At the r²SCAN+SOC level, Ba$_{2}$HfO$_{6}$Pb (P4/mmm, no. 123) (-1.2% uniaxial strain along [001]) (remark: doubtful) shows a m$_{h}$* (harmonic average over directions) of 0.567 m_0.
According to r²SCAN, Ta5TiC6 (C2/m) (+3% biaxial strain in the (001) plane) has a maximum distance from Ti to its first-shell neighbors of 2.250 Å and a strain component in the direction normal to (001) of -1.862 %.
According to vdW-DF-C09, NbRu$_{2}$Si$_{2}$Zr (Pm, no. 6) (at 8 GPa) has a density of electronic states g(E) within roughly 0.4 eV on either side of the Fermi level of 0.609 states/eV per atom.
At the LDA+U level, Mg$_{3}$MnO$_{4}$ (C2/m, no. 12) shows a largest local spin magnetic moment μ$_{spin}$ of 4.552 μ_B.
At the LDA level, ordered W$_{0.5}$Mo$_{0.5}$S$_{0.25}$Se$_{1.75}$ (Pm, no. 6) (+4.5% biaxial strain in the (001) plane) shows a m$_{h}$* (harmonic average over directions) of 0.707 m_0.
When unstrained Gd2O3 (Ia-3) is measured, the band gap is 5.2 eV. According to HSE, hexagonal Gd2O3 (P-3m1) (+1% biaxial strain in the (0001) plane) (remark: doubtful: the k-points may have missed a band edge, or a crossing of bands) has a calculated E$_{g}$ of 5.6 eV.
According to GGA-PBEsol, elpasolite Cl$_{6}$Cs$_{2}$NaY (at 1.5 GPa) (remark: doubtful) has a m$_{h}$* (harmonic average over directions) of 1.595 m_0.
At the GGA-PBEsol level, ordered Sn$_{0.25}$Ge$_{0.25}$Si$_{0.5}$O$_{2}$ (Cmm2, no. 35) shows an average volume per atom of 9 Å³/atom.
At the r²SCAN level, NiSe (P4$_{2}$/mmc, no. 131) (+3% uniaxial strain along [001]) shows a lowest zone-centre optic mode frequency (negative when imaginary) of 131.0 1/cm.
According to GGA-PBE, ordered Sn$_{0.25}$Si$_{0.25}$Ge$_{0.5}$ (P3m1, no. 156) (+0.8% biaxial strain in the (0001) plane) has a ΔE vs. the undeformed cell of 1.241 meV/atom and a mean biaxial stress (tension positive) of 0.980 GPa.
According to HSE06@PBE, WMoO6 (Pmm2) has a calculated minimum direct band gap of 2.218 eV.
According to SevenNet-0 (machine-learned potential), Sc2Os2O7 (Fd-3m) has a formation energy of -2.0 eV atom⁻¹.
According to GGA-PBEsol, CuTiO2 (R3m) (remark: without LO-TO splitting) has a highest phonon wavenumber at q = 0 (without LO–TO splitting) of 534 1/cm.
According to PET-OMAD-S+D3(BJ) (machine-learned potential), alpha-CdIn$_{2}$Se$_{4}$ has an average volume per atom of 27 Å³/atom.
Measurements on unstrained MgO (periclase, Fm-3m) find a static permittivity of 9.65 (at 1 MHz). According to LDA, rock-salt MgO (+1.5% biaxial strain in the (111) plane) has an ε$_{s}$ of 11.
According to GGA-PBE, N$_{3}$TaTiW (P$\bar{6}$, no. 174) (remark: doubtful) has a density of electronic states g(E) within roughly 0.2 eV on either side of the Fermi level of 0.126 states/eV per atom.
At the PET-OMAD-S+D3(BJ) (machine-learned potential) level, GeN$_{4}$PbSi (Pm, no. 6) shows a lowest zone-centre optic mode frequency (negative when imaginary) of 42.37 1/cm.
According to PBE+D3(BJ), S$_{4}$SnTi (P$\bar{3}$m1, no. 164) (remark: doubtful: the gap is so narrow that the bands may be inverted) has a m$_{h}$* (harmonic average over directions) of 0.643 m_0.
In experiments on CSi (P63mc), the volume is 10.34 Å³/atom (diffraction). According to PET-OMat-S (machine-learned potential), 2H-CSi (P6$_{3}$mc, no. 186) has an average volume per atom of 11 Å³/atom.
According to HSE06@PBE, ordered Ba$_{0.5}$Sr$_{0.5}$ZrO$_{3}$ (Pmm2, no. 25) has a calculated E$_{g}$ of 5.2 eV.
At the GGA-PBE level, AlFeLa$_{2}$O$_{6}$ (P4/mmm, no. 123) (at 5 GPa) (remark: doubtful) shows a largest local spin magnetic moment μ$_{spin}$ of 2.092 μ_B.
According to LDA, an ultrathin sheet of InScSe$_{3}$ has a mean nearest-neighbour distance of 2.631 Å, an out-of-plane distance between the outermost atoms of 6.330 Å, a unit-cell parameter a of 3.816 Å, a b of 6.689 Å and an average Sc-site bond length (6 nearest neighbors) of 2.682 Å.
At the GFN1-xTB (tight binding) level, GeSi$_{2}$ (I$\bar{4}$m2, no. 119) (-1% biaxial strain in the (001) plane) shows a calculated minimum direct band gap of 0.593 eV.
At the PBE+D3(BJ) level, ordered Ga$_{0.5}$Al$_{0.5}$As$_{0.5}$Sb$_{0.5}$ (R3m, no. 160) shows a formation energy of -0.2 eV atom⁻¹.
According to GGA-PBEsol, Mg3Sb2 (P-3m1) (on the lattice of Mg3Bi2) (remark: without LO-TO splitting) has a highest phonon wavenumber at q = 0 (without LO–TO splitting) of 230 1/cm.
According to r²SCAN, AuInI4 (R-3m) has a density of electronic states g(E) within roughly 0.4 eV on either side of the Fermi level of 0.779 states/eV per atom.
At the GGA-PBEsol level, alpha-LiH2N (I-4) (-1.5% biaxial strain in the (110) plane) shows an average electron effective mass of 0.55 m_0.
According to GFN1-xTB (tight binding), ordered Ta$_{0.25}$Nb$_{0.75}$S$_{2}$ (P2/m, no. 10) (-0.75% biaxial strain in the (001) plane) (remark: doubtful: this method may have relaxed the cell to another structure than the given one) has an average volume per atom of 16 Å³/atom.
According to r²SCAN, AlN$_{5}$Nb$_{4}$ (C2/m, no. 12) (-1% biaxial strain in the (100) plane) (remark: doubtful) has a ΔE vs. the undeformed cell of 1.460 meV/atom.
At the LDA level, InGaPAs (Pm) (+1.5% biaxial strain in the (100) plane) shows a ΔE vs. the undeformed cell of 4.988 meV/atom and a mean biaxial stress (tension positive) of 2.177 GPa.
According to GGA-PBE, InKSe$_{2}$ (I$\bar{4}$2d, no. 122) has a lowest zone-centre optic mode frequency (negative when imaginary) of 42.19 1/cm.
At the MACE-MPA-0 (machine-learned potential) level, SnGeSi14 (P-42m) shows an average volume per atom of 21 Å³/atom.